Simulation summary

evGW0@r2SCAN predicts that HfSiO$_{4}$ (F$\bar{4}$3m) (+1.2% uniaxial deformation along [110]) has a computed smallest direct gap of 7.416 eV.

GLLB-SC gives K$_{3}$TaSeTe$_{3}$ (R3m) (-1% uniaxial deformation along [0001]) a computed smallest direct gap of 2.433 eV.

LDA gives K$_{2}$PdH$_{6}$ (Fm$\bar{3}$m) a formation energy of -0.38 eV per atom.

GGA-PBEsol gives SmPt2Zn2 (#123) (biaxially strained by +0.8% in the (110) plane) (remark: doubtful) a density of states within about 0.2 eV of the Fermi level of 2.399 states/eV per atom.

PET-MAD-S 1.6 (machine-learned potential) predicts that Sb$_{3}$AsS$_{3}$ (P2$_{1}$/m) has a formation energy of -0.18 eV per atom.

rSCAN predicts that SrMg$_{6}$Al$_{2}$ (P4/mmm) (under biaxial strain of +0.75% in the (001) plane) has a volume of 24.4 Å³ per atom.

HSE06 gives Cs2LiYI6 (Fm-3m) a computed band gap of 4.06 eV.

HSE06 gives Ti$_{5}$Al$_{11}$ (P4mm) (+2.4% uniaxial deformation along [110]) a density of states within about 0.4 eV of the Fermi level of 0.312 states/eV per atom.

optPBE-vdW gives Au$_{8}$In (I4/mmm) (remark: doubtful) a density of states within about 0.2 eV of the Fermi level of 0.331 states/eV per atom.

PBEsol+SOC predicts that Hf$_{2}$NbVN$_{4}$ (P$\bar{1}$) (ordered, space group P$\bar{1}$, 60% unlike pairs) has a density of states within about 0.4 eV of the Fermi level of 0.264 states/eV per atom.

r2SCAN+D4 predicts that C7Cl9N (Fdd2) (remark: doubtful) has an electron effective mass of 4.51 electron masses.

mBEEF predicts that Mn$_{2}$CoGe (F$\bar{4}$3m) (pressurized to 12 GPa) (remark: doubtful) has a magnetic moment of 0.75 μB per atom. Experimentally, Mn2CoGe (F-43m) at ambient pressure has a saturation moment per atom of 0.7475 μB (polycrystal, 5 K, SQUID).

GGA-PBEsol gives Mn$_{3}$FeCo$_{4}$ (I4/mmm) (remark: doubtful) a magnetic moment of 0.00 μB per atom.

GGA-PBEsol gives ScCuSe$_{2}$ (R$\bar{3}$m) a volume of 24.3 Å³ per atom.

MS1 gives YUO$_{4}$ (I4$_{1}$/amd) a magnetic moment of 0.17 μB per atom.

PET-OMat-S (machine-learned potential) gives Li (I4/mmm) (remark: doubtful) a bulk modulus of 16 GPa. When Li (Im-3m) is measured, the bulk modulus is 11.6 GPa (experimental value quoted from Kittel's table).

r²SCAN gives Hf$_{4}$SiC$_{3}$ (P6$_{3}$/mmc) a density of 11.57 g/cm³, a mean distance to the nearest neighbour of 2.332 Å, a lattice constant a of 3.293 Å, a lattice constant c of 23.79 Å and a mean distance from the Si site to its 12 nearest neighbours of 3.045 Å.

GGA-PBEsol predicts that U$_{2}$Ni$_{3}$Al (P6$_{3}$/mmc) (+1.6% uniaxial deformation along [11$\bar{2}$0]) has a density of states within about 0.4 eV of the Fermi level of 1.786 states/eV per atom, a spin polarisation near the Fermi level of 19.06 %, a largest spin moment on one atom of 0.878 μB, an energy relative to the unstrained cell of 1.618 meV/atom and a uniaxial stress, positive in tension of 2.062 GPa.

LDA predicts that Ru$_{2}$AgCu$_{5}$ (P3m1) (remark: doubtful: the average over energy may be far from the value at the Fermi level itself, and can even change the other way) has a density of states within about 0.2 eV of the Fermi level of 0.818 states/eV per atom.

M06-2X predicts that MgCd$_{2}$HgSTe$_{3}$ (Pm) has a computed smallest direct gap of 2.975 eV.

GGA-PBEsol gives Sr$_{2}$RhCdN (P4/mmm) (constrained to the Sr$_{2}$RhZnN lattice) an elastic constant C33 of 302.1 GPa, an elastic constant C44 of 36.35 GPa, a Poisson's ratio (Hill average) of 0.287, a longitudinal speed of sound in a polycrystal of 4.567 km/s, a transverse speed of sound in a polycrystal of 2.495 km/s and an elastic Debye temperature of 298.4 K.

LDA gives Ca$_{3}$ZnO (Pm$\bar{3}$m) (under biaxial strain of -1% in the (110) plane) a density of states within about 0.2 eV of the Fermi level of 0.761 states/eV per atom, an energy relative to the unstrained cell of 1.575 meV/atom and a mean in-plane stress, positive in tension of -1.174 GPa.

PBEsol+DMFT gives Ba2RuFeO6 (Fm-3m) (+1.5% uniaxial strain along [111]) a largest lasting moment of a d shell in the paramagnet of 4.636 μB and a largest instantaneous moment of a d shell of 4.672 μB.

GGA-PBEsol gives In4AlP3SbAs (Cc) (P1 order with 100% unlike pairs) a volume of 26.5 Å³ per atom.

r2SCAN+D3(BJ)-ATM predicts that C6H4BrNO2 (P-1) (at 1.5 GPa) has a hole mass (harmonic mean over directions) of 2.623 m_e.

r2SCAN+rVV10 predicts that C$_{11}$H$_{12}$FIN$_{4}$O$_{3}$ (P1) (pressurized to 0.5 GPa) has an electron effective mass of 1.74 electron masses.

HSE06+D3 predicts that PSF3 (Pmn21) (at 2 GPa) has a computed smallest direct gap of 6.203 eV and a hole mass (harmonic mean over directions) of 1.697 m_e.

LDA gives TlMnOSe (P4/nmm) a magnetic moment of 0.94 μB per atom.

r2SCAN+rVV10 gives W$_{2}$Mo$_{2}$SeTe$_{7}$ (Cm) (under biaxial strain of +1% in the (100) plane) a volume of 25.6 Å³ per atom.

PET-OMat-S (machine-learned potential) gives Li$_{2}$NbVS$_{4}$ (P$\bar{6}$m2) a shear modulus (Hill average) of 53.45 GPa, a Young's modulus (Hill average) of 132.6 GPa, an elastic constant C11 of 186.0 GPa, an elastic constant C12 of 73.46 GPa, an elastic constant C13 of 33.69 GPa and an elastic constant C33 of 134.2 GPa.

r²SCAN gives Au$_{4}$Al$_{4}$TeSe$_{7}$ (Pm) (remark: doubtful: it includes the strain energy of another functional's geometry) a formation energy of -0.56 eV per atom.

HSE06 predicts that elpasolite Cs$_{2}$NaYbCl$_{6}$ (under biaxial strain of -2.4% in the (001) plane) has a volume of 30.0 Å³ per atom.